At the rev-vdW-DF2 level, TaMoS3Se (P3m1, #156) ((0001) in-plane biaxial strain of +3%) shows a volume of 20.4 Å3/atom. According to PET-OMat-S (machine-learned potential), sodium hexafluoroindate (Fm-3m, #225) has a volume of 15.7 Å3/atom. At the DFT (PBEsol) level, V5CN4 (R-3m, #166) ((11-20) in-plane biaxial strain of +2%) shows a volume of 8.7 Å3/atom. At the DFT (PBEsol) level, Ga5P4Sb (I-4, #82) shows a volume of 21.5 Å3/atom. Measurements on Sb2S3 (Pnma) find a volume of 24.16 Å³/atom (diffraction). At the DFT-LDA level, antimony sulfide (R-3m, #166) shows a volume of 23.0 Å3/atom. In experiments on Ba2CoWO6 (Fm-3m), the volume is 13.30 Å³/atom (diffraction). According to PET-OMat-S (machine-learned potential), Ba2CoWO6 (Fm-3m, #225) has a volume of 13.9 Å3/atom. According to PET-OMat-S (machine-learned potential), RuFeTe2Se2 (P2/m, #10) ((100) in-plane biaxial strain of +0.5%) has a volume of 20.2 Å3/atom. According to DFT (PBEsol), Ta2CrC3 (C2/m, #12) has a volume of 10.2 Å3/atom. At the SCAN level, Al2ScInN4 (P2/m, #10) (+1.6% [001] uniaxial strain) shows a volume of 10.2 Å3/atom. According to r2SCAN meta-GGA, Cs2HfPCl (P-6m2, #187) has a volume of 40.0 Å3/atom. At the DFT (PBEsol) level, AlBP2 (P3m1, #156) ((0001) in-plane biaxial strain of +1%) shows a volume of 16.0 Å3/atom. At the PET-OMAD-S (machine-learned potential) level, CdHgSeTe (P3m1, #156) (-1.5% [0001] uniaxial strain) shows a volume of 31.2 Å3/atom. At the GFN1-xTB (tight binding) level, In6P5As (C222, #21) ((001) in-plane biaxial strain of +2%) shows a volume of 27.2 Å3/atom. According to PET-MAD-S 1.6+D3(BJ) (machine-learned potential), MgCd4SSe4 (Imm2) has a volume of 27.1 Å3/atom. According to DFT (PBEsol), Sc2YN3 (P-3m1) has a volume of 12.2 Å3/atom. At the PET-MAD-S 1.6+D3(BJ) (machine-learned potential) level, InAlPAs (R3m, #160) shows a volume of 23.9 Å3/atom.